{"formula": "Cs2MnFeC6N6", "sg": "I4/mmm", "case": "B substituting for C, 1 in 12", "xc": "DFT (PBEsol)", "lattice constant a [Å]": 7.037, "lattice constant c [Å]": 9.902, "mean distance from the doped site to its nearest neighbour [Å]": 1.288, "change in volume per atom [%]": 0.541}
{"formula": "Pd₅AuCu₂", "sg": "No. 139", "case": "Cu-site Ni, 1/8 substitution", "xc": "r2SCAN meta-GGA", "lattice constant a [Å]": 5.452, "lattice constant c [Å]": 7.786, "mean distance from the doped site to its 12 nearest neighbours [Å]": 2.730, "change in volume per atom [%]": 0.004}
{"formula": "Sr2ZnSb2", "sg": "Cmc21", "case": "Al substituting for Zn, 1 in 6", "xc": "r2SCAN meta-GGA", "lattice constant a [Å]": 4.719, "lattice constant b [Å]": 17.41, "lattice constant c [Å]": 7.909, "mean distance from the doped site to its 4 nearest neighbours [Å]": 2.794, "change in volume per atom [%]": 0.414}
{"formula": "Ba2TiTaO6", "sg": "Fm-3m", "xc": "r2SCAN meta-GGA", "lattice constant a [Å]": 8.100}
{"formula": "La5Se4S", "sg": "I4/mmm", "xc": "r2SCAN meta-GGA", "lattice constant a [Å]": 4.290, "lattice constant c [Å]": 30.31, "density [g/cm³]": 6.205, "mean distance to the nearest neighbour [Å]": 3.001, "shortest distance between two atoms [Å]": 2.926}
{"formula": "Ti2C", "sg": "I41/amd", "case": "Cu substituting for Ti, 1 in 16", "xc": "DFT (PBEsol)", "lattice constant a [Å]": 6.021, "lattice constant c [Å]": 8.490, "mean distance from the doped site to its 3 nearest neighbours [Å]": 2.089, "change in volume per atom [%]": -1.478}
{"formula": "Ca₃Au₄", "sg": "No. 148", "xc": "r2SCAN meta-GGA", "lattice constant a [Å]": 13.73, "lattice constant c [Å]": 5.965}
{"formula": "Cu₂CdSnTe₄", "sg": "No. 121", "case": "Cu-site Na, 1/8 substitution", "xc": "r2SCAN meta-GGA", "remark": "doubtful: the k-mesh, or the interpolation on it, may be too coarse", "lattice constant a [Å]": 6.338, "lattice constant c [Å]": 12.39}
{"formula": "Ca₂RhAgN", "sg": "No. 123", "xc": "r2SCAN meta-GGA", "lattice constant a [Å]": 5.020, "lattice constant c [Å]": 3.795}
{"formula": "NbVW₂", "sg": "No. 216", "case": "vanadium-site Mn, 1/8 substitution", "xc": "r2SCAN meta-GGA", "lattice constant a [Å]": 6.299, "mean distance from the doped site to its 8 nearest neighbours [Å]": 2.706, "change in volume per atom [%]": -0.482}
{"formula": "Ca₃Pd₂Au₇", "sg": "No. 12", "case": "Ca-site Zr (20-fold site), 1/9 substitution", "xc": "r2SCAN meta-GGA", "lattice constant a [Å]": 9.531, "lattice constant b [Å]": 5.497, "lattice constant c [Å]": 9.792, "mean distance from the doped site to its 20 nearest neighbours [Å]": 3.435, "change in volume per atom [%]": -0.431}
{"formula": "Si₃C", "sg": "No. 63", "xc": "r2SCAN meta-GGA", "lattice constant a [Å]": 7.051, "lattice constant b [Å]": 9.916, "lattice constant c [Å]": 3.402, "density [g/cm³]": 2.688, "mean distance to the nearest neighbour [Å]": 1.935, "shortest distance between two atoms [Å]": 1.916}
{"formula": "Mg₂CoAl₃", "sg": "No. 194", "xc": "r2SCAN meta-GGA", "lattice constant a [Å]": 5.226, "lattice constant c [Å]": 8.114}
{"formula": "w-BN", "sg": "P63mc", "case": "In substituting for B, 1 in 36", "xc": "r2SCAN meta-GGA", "lattice constant a [Å]": 2.577, "lattice constant c [Å]": 4.260, "mean distance from the doped site to its 4 nearest neighbours [Å]": 1.924, "change in volume per atom [%]": 3.871}
{"formula": "Si₂GeSn", "sg": "No. 44", "case": "Sn-site Sb, 1/8 substitution", "xc": "r2SCAN meta-GGA", "lattice constant a [Å]": 4.088, "lattice constant b [Å]": 13.42, "lattice constant c [Å]": 7.063, "mean distance from the doped site to its 4 nearest neighbours [Å]": 2.655, "change in volume per atom [%]": 0.222}
{"formula": "BaGaP₂O₈", "sg": "No. 147", "case": "P-site Sb, 1/6 substitution", "xc": "r2SCAN meta-GGA", "lattice constant a [Å]": 5.023, "lattice constant c [Å]": 7.510, "mean distance from the doped site to its 4 nearest neighbours [Å]": 1.869, "change in volume per atom [%]": 3.224}
{"formula": "Sr₂CuGa", "sg": "No. 160", "case": "Sr-site Na (site 1 of 2), 1/14 substitution", "xc": "r2SCAN meta-GGA", "lattice constant a [Å]": 4.380, "lattice constant c [Å]": 23.95, "mean distance from the doped site to its 6 nearest neighbours [Å]": 3.169, "change in volume per atom [%]": -1.297}
{"formula": "Cs4HBr3", "sg": "Cmmm", "xc": "r2SCAN meta-GGA", "lattice constant a [Å]": 10.14, "lattice constant b [Å]": 14.31, "lattice constant c [Å]": 5.059}
{"formula": "LiSr₂RuO₆", "sg": "No. 14", "case": "Sr-site Na, 1/8 substitution", "xc": "r2SCAN meta-GGA", "lattice constant a [Å]": 5.526, "lattice constant b [Å]": 5.524, "lattice constant c [Å]": 9.515, "mean distance from the doped site to its 12 nearest neighbours [Å]": 2.765, "change in volume per atom [%]": -0.765}
{"formula": "BaMgTe2O7", "sg": "Ama2", "xc": "r2SCAN meta-GGA", "lattice constant a [Å]": 5.578, "lattice constant b [Å]": 15.28, "lattice constant c [Å]": 7.323, "measured": "a = 5.558, b = 15.215, c = 7.307 Å (296 K, diffraction, on the paper's own axes)"}
{"formula": "MgCd₅Te₆", "sg": "No. 115", "case": "Te-site I (site 1 of 3), 1/12 substitution", "xc": "r2SCAN meta-GGA", "lattice constant a [Å]": 4.670, "lattice constant c [Å]": 19.76, "mean distance from the doped site to its 4 nearest neighbours [Å]": 3.075, "change in volume per atom [%]": 2.584}
{"formula": "Hf₆CuGa₂", "sg": "No. 189", "case": "Ga-site Si, 1/6 substitution", "xc": "r2SCAN meta-GGA", "lattice constant a [Å]": 7.674, "lattice constant c [Å]": 3.400, "mean distance from the doped site to its 9 nearest neighbours [Å]": 2.836, "change in volume per atom [%]": -0.557}
{"formula": "La₂Ag₂Al₃", "sg": "No. 12", "case": "Al-site Ni (5-fold site), 1/12 substitution", "xc": "r2SCAN meta-GGA", "lattice constant a [Å]": 10.96, "lattice constant b [Å]": 4.591, "lattice constant c [Å]": 6.858, "mean distance from the doped site to its 5 nearest neighbours [Å]": 2.722, "change in volume per atom [%]": -1.156}
{"formula": "W₂TiMoSi₄", "sg": "No. 25", "xc": "r2SCAN meta-GGA", "lattice constant a [Å]": 3.152, "lattice constant b [Å]": 7.365, "lattice constant c [Å]": 10.19}
{"formula": "Hf₃Ti₄C₂N₅", "sg": "No. 160", "case": "Hf-site Zr (site 2 of 3), x_Zr = 11.1%", "xc": "r2SCAN meta-GGA", "lattice constant a [Å]": 3.121, "lattice constant c [Å]": 53.15, "mean distance from the doped site to its 6 nearest neighbours [Å]": 2.246, "change in volume per atom [%]": 0.135}
{"formula": "Cd₃Hg₄Te₇", "sg": "No. 8", "case": "Hg-site Sb (site 2 of 4), 1/8 substitution", "xc": "r2SCAN meta-GGA", "lattice constant a [Å]": 33.26, "lattice constant b [Å]": 4.644, "lattice constant c [Å]": 6.684, "mean distance from the doped site to its 4 nearest neighbours [Å]": 3.034, "change in volume per atom [%]": 2.124}
{"formula": "Ta3InB2", "sg": "P63/mmc", "xc": "r2SCAN meta-GGA", "lattice constant a [Å]": 3.268, "lattice constant c [Å]": 19.44}
{"formula": "SnGeSi₄", "sg": "No. 119", "xc": "r2SCAN meta-GGA", "lattice constant a [Å]": 3.997, "lattice constant c [Å]": 17.06}
{"formula": "NiBiF5", "sg": "C2/c", "case": "Al substituting for Ni, 1 in 4", "xc": "DFT (PBEsol)", "remark": "not the ground state", "lattice constant a [Å]": 9.097, "lattice constant b [Å]": 6.585, "lattice constant c [Å]": 7.828, "mean distance from the doped site to its 6 nearest neighbours [Å]": 1.825, "change in volume per atom [%]": 0.662}
{"formula": "6R-TaS2", "sg": "R3m", "case": "Se substituting for Ta (site 2 of 2), 1 in 8", "xc": "r2SCAN+D3(BJ)", "lattice constant a [Å]": 3.380, "lattice constant c [Å]": 35.75, "mean distance from the doped site to its 6 nearest neighbours [Å]": 2.547, "change in volume per atom [%]": 2.558}
{"formula": "SiCl₂ (silicon dichloride)", "sg": "No. 62", "case": "Si-site As, 1/8 substitution", "xc": "r2SCAN+D3(BJ)", "lattice constant a [Å]": 6.326, "lattice constant b [Å]": 4.159, "lattice constant c [Å]": 12.68, "mean distance from the doped site to its 2 nearest neighbours [Å]": 2.156, "change in volume per atom [%]": 1.093}
{"formula": "orthorhombic tungsten diphosphide", "xc": "r2SCAN meta-GGA", "lattice constant a [Å]": 3.184, "lattice constant b [Å]": 11.17, "lattice constant c [Å]": 4.990, "density [g/cm³]": 9.200, "mean distance to the nearest neighbour [Å]": 2.267, "shortest distance between two atoms [Å]": 2.158, "measured": "a = 3.168, b = 11.165, c = 4.975 Å (295 K, X-ray diffraction, on the paper's own axes), density 9.17 g/cm³ (MoP2 type)"}